formula & space group & system & functional & result & observed \\
\hline
MoTlOCl4 & C2 & +1.5% biaxial strain in the (100) plane & r2SCAN+rVV10 & a 11.69 Å; b 4.103 Å; c-axis lattice parameter 7.442 Å; density 4.555 g/cc; mean nearest-neighbor separation 2.288 Å; shortest O–neighbor distance in the first coordination shell 1.684 Å & - \\
Al4Se3S2 & C2/m, monoclinic & - & DFT-r2SCAN & a 12.44 Å; b 3.663 Å; c-axis lattice parameter 9.118 Å; density 3.840 g/cc; mean nearest-neighbor separation 2.494 Å; conventional unit cell angle β 121.6 degrees & - \\
CuPt-type In0.5Al0.5P & - & -2% biaxial strain in the (0001) plane & DFT-r2SCAN & a 3.937 Å; c-axis lattice parameter 19.95 Å; density 3.791 g/cc; mean nearest-neighbor separation 2.394 Å; shortest P–neighbor distance in the first coordination shell 2.350 Å; longest center-to-vertex distance in the P coordination polyhedron 2.550 Å & - \\
NiCoZr2 & P2_1/m, monoclinic & -0.5% biaxial strain in the (001) plane & DFT-r2SCAN & a 5.200 Å; b 4.013 Å; c-axis lattice parameter 6.517 Å; density 7.689 g/cc; mean nearest-neighbor separation 2.620 Å; shortest Co–neighbor distance in the first coordination shell 2.609 Å & - \\
Al2In3P3As2 & R3m, rhombohedral & - & DFT-r2SCAN & a 4.108 Å; c-axis lattice parameter 50.48 Å; density 4.330 g/cc; mean nearest-neighbor separation 2.484 Å & - \\
MnRh2In & R-3m & - & DFT-r2SCAN & a 4.417 Å; c-axis lattice parameter 10.84 Å; density 10.21 g/cc; mean nearest-neighbor separation 2.704 Å & - \\
TiNa2K2Te4 & C222, orthorhombic & -2% biaxial strain in the (100) plane & DFT-HSE06 & a 7.102 Å; b 14.43 Å; c-axis lattice parameter 7.150 Å; density 3.094 g/cc; mean nearest-neighbor separation 2.933 Å; shortest Na–neighbor distance in the first coordination shell 3.014 Å & - \\
AlCuTi2 & P4/mmm, tetragonal & - & DFT-r2SCAN & a 3.848 Å; c-axis lattice parameter 4.038 Å; density 5.173 g/cc; mean nearest-neighbor separation 2.721 Å & - \\
CuAl2-type NiZr2 & - & - & DFT-r2SCAN & a 6.473 Å; c-axis lattice parameter 5.239 Å; density 7.296 g/cc; mean nearest-neighbor separation 2.707 Å; shortest Zr–neighbor distance in the first coordination shell 2.751 Å; longest center-to-vertex distance in the Zr coordination polyhedron 3.422 Å & a = 6.509, c = 5.259 Å (303 K, powder XRD), density = 7.234 g/cm³ (single crystal, 293 K) \\
Bi3AuCo & P2_1/m, monoclinic & +2% biaxial strain in the (001) plane & DFT-r2SCAN & a 7.923 Å; b 4.126 Å; c-axis lattice parameter 7.798 Å; density 11.64 g/cc; mean nearest-neighbor separation 2.741 Å; shortest Bi–neighbor distance in the first coordination shell 2.669 Å & - \\
HgAg2GeTe4 & I-42m, tetragonal & - & DFT-r2SCAN & a 6.377 Å; c-axis lattice parameter 12.70 Å; density 6.424 g/cc; mean nearest-neighbor separation 2.695 Å & - \\
PtCu & Pmma & - & DFT-r2SCAN & a 4.355 Å; b 2.794 Å; c-axis lattice parameter 4.421 Å; density 15.97 g/cc; mean nearest-neighbor separation 2.597 Å & PtCu (hongshiite, R-3m): density = 15.63 g/cm³ \\
SnCoMg2 & P6_3/mmc, hexagonal & -2% uniaxial strain along [11-20] & DFT-r2SCAN & a 4.403 Å; c-axis lattice parameter 8.686 Å; density 5.234 g/cc; mean nearest-neighbor separation 2.677 Å; shortest Co–neighbor distance in the first coordination shell 2.514 Å; longest center-to-vertex distance in the Co coordination polyhedron 3.004 Å & - \\
Ga2Li2ScCa & P-3m1, trigonal & - & DFT-r2SCAN & a 4.531 Å; c-axis lattice parameter 6.988 Å; density 3.185 g/cc; mean nearest-neighbor separation 2.789 Å; shortest Li–neighbor distance in the first coordination shell 2.618 Å; longest center-to-vertex distance in the Li coordination polyhedron 3.326 Å & - \\
FeV2 & P-3m1, trigonal & at 2.5 GPa & DFT-r2SCAN & a 4.059 Å; c-axis lattice parameter 4.959 Å; density 7.403 g/cc; mean nearest-neighbor separation 2.459 Å & - \\
SbGaSe2Te & Cm, monoclinic & - & r2SCAN+D3(BJ) & a 20.15 Å; b 3.867 Å; c-axis lattice parameter 6.986 Å; density 5.918 g/cc; mean nearest-neighbor separation 2.658 Å; conventional unit cell angle β 100.4 degrees & - \\
InAgAt4 & I-4, tetragonal & +1.6% biaxial strain in the (001) plane & DFT-r2SCAN & a 6.780 Å; c-axis lattice parameter 12.22 Å; density 6.280 g/cc; mean nearest-neighbor separation 2.864 Å; shortest In–neighbor distance in the first coordination shell 2.850 Å; longest center-to-vertex distance in the In coordination polyhedron 2.850 Å & - \\
ZnTl2MgF6 & Fm-3m, cubic & - & DFT-HSE06 & a 8.269 Å; density 7.195 g/cc; mean nearest-neighbor separation 2.226 Å; mean bond length at the Tl site for 12-fold coordination 2.924 Å & - \\
Y3Sc2InN6 & P4/mmm & - & DFT-HSE06 & a 3.345 Å; c-axis lattice parameter 14.17 Å; density 5.818 g/cc; mean nearest-neighbor separation 2.325 Å & - \\
Ti3Co2Ir3 & P-62m & - & DFT-r2SCAN & a 6.590 Å; c-axis lattice parameter 2.907 Å; density 12.73 g/cc; mean nearest-neighbor separation 2.507 Å; shortest Ir–neighbor distance in the first coordination shell 2.572 Å; longest center-to-vertex distance in the Ir coordination polyhedron 2.907 Å & - \\
NbRh3 & Pm-3m & - & DFT-r2SCAN & a 3.866 Å; density 11.54 g/cc; mean nearest-neighbor separation 2.734 Å; shortest Rh–neighbor distance in the first coordination shell 2.734 Å; longest center-to-vertex distance in the Rh coordination polyhedron 2.734 Å & a = 3.857 Å (diffraction) \\
permingeatite (Cu3SbSe4) & - & - & DFT-r2SCAN & a 5.663 Å; c-axis lattice parameter 11.29 Å; density 5.761 g/cc; mean nearest-neighbor separation 2.426 Å; mean bond length at the Cu site for 4-fold coordination 2.401 Å & a = 5.654, c = 11.256 Å (tetragonal), density = 6 g/cm³ (298 K, pycnometric) \\
Cd2In3AlO8 & R-3m & - & DFT-r2SCAN & a 6.423 Å; c-axis lattice parameter 15.27 Å; density 6.614 g/cc; mean nearest-neighbor separation 2.060 Å & - \\
brownmillerite In2Sr2O5 & - & +2% uniaxial strain along [001] & DFT-r2SCAN & a 15.75 Å; b 6.042 Å; c-axis lattice parameter 5.954 Å; density 5.684 g/cc; mean nearest-neighbor separation 2.168 Å; shortest In–neighbor distance in the first coordination shell 2.026 Å & In2Sr2O5 (Ima2): a = 15.84, b = 6.049, c = 5.81 Å (diffraction, on the paper's own axes) \\